| formula | space group | case | theory | remark | result | experimental value |
|---|---|---|---|---|---|---|
| Zn2Mg5La | #71 | (103) facet | r2SCAN | - | work function Φ 3.74 eV | - |
| CaTi(BO3)2 | R-3 | - | a hybrid's calculation of manganese's light (HSE06 ΔSCF on r²SCAN+U's structure, scaled to measurement) | - | Mn²⁺ photoluminescence (PL) energy 2.298 eV | - |
| inverse perovskite PbBa3O | - | (210) facet | r2SCAN | - | work function Φ 2.33 eV | - |
| ordered In0.5Ga0.5O | #166 | - | HSE06 | - | ΔEf -1.49 eV per atom | - |
| TiZr15Lu16O56 | #8 | - | r2SCAN | - | net spin moment 0.00 Bohr magnetons per atom | - |
| beta-Ta | P42/mnm | - | PBEsol | - | mean atomic volume 18.1 Å3/atom | Ta (P-421m): volume 18.44 Å³/atom (295 K, diffraction) |
| α-silver antimony sulfide | #15 | - | HSE06 | - | calculated lowest direct bandgap 2.14 eV; calculated band gap with SOC 1.96 eV | band gap 1.7 eV (miargyrite) |
| pyrochlore bismuth platinate | - | - | a search for surface states (r²SCAN) | may differ on a face or cut of like energy | calculated total in-gap energy width of surface states 1.05 eV | - |
| Cd3ZnTe4 | I-42m | - | r²SCAN+rVV10 | - | elongation of the Wulff shape 1; flatness of the minimum-surface-energy crystal shape 1.009; Wulff area fraction of the main facet family 65 %; mean specific surface energy of the Wulff polyhedron 0.39 J/m2; nanoparticle formation energy (size 5 nm) -0.412 eV per atom; Wulff shape sphericity Ψ 0.91 | - |
| Co2U3Ge7 | #65 | - | r2SCAN | - | mean atomic volume 18.2 Å3/atom | - |
| WZnSrBaO6 | #82 | - | r2SCAN | - | ρ_calc 7.28 g/cm3; atomization energy per atom 5.71 eV per atom | - |
| Fe5Sn | C2/m | (31-2) surface | r2SCAN | - | work function Φ 4.01 eV | - |
| SnGa4O7 | #31 | (210) facet | r2SCAN | - | E_vac − E_VBM 6.39 eV | - |
| Gd3Sc2Al3O12 | P1 | - | r2SCAN | - | shear modulus G 106 GPa; modulus of elasticity in tension 270 GPa | - |
| GeAsSe | #52 | Ni interstitial (Ni(i)) | r²SCAN+rVV10, against HSE06's band edges | - | depth of the donor charge transition level from the CBM 1.28 eV; depth ΔE of the deepest defect level from the closer of Ec and Ev 0.99 eV | - |
| BaNi2Cu3 | Cmcm | - | r2SCAN | - | calculated band gap 0.00 eV | - |